Computed values

InGaSe2 (space group P-6m2), -1.6% biaxial strain in the (0001) plane by PBE+D3(BJ) => volume 26.3 Å³/atom
BP (space group #187) by r²SCAN+rVV10 => volume 16.4 Å³/atom; vs expt.: BP (F-43m): volume = 11.68 Å³/atom (diffraction)